Experimentally, ZnS (F-43m) has a volume of 19.09 Å³/atom (diffraction). At the optB86b-vdW level, cubic ZnS shows a volume per atom of 19.7 Å3/atom. At the RPBE level, CuGeAs2(001) surface in I-42d, #122 shows a DFT-RPBE adsorption energy E_ads of H of -0.07 eV, a DFT-RPBE adsorption energy E_ads of S of -0.63 eV and a RPBE adsorption energy difference E_ads(H) − E_ads(S) of 0.56 eV. As measured, Li2C2 (Immm) has a volume of 11.99 Å³/atom (diffraction). At the r2SCAN+rVV10 level, Li2C2 in Immm, #71 shows a volume per atom of 11.6 Å3/atom. According to r2SCAN, Ba5Ga5Sb in P-6m2 has a bulk modulus B0 of 33 GPa.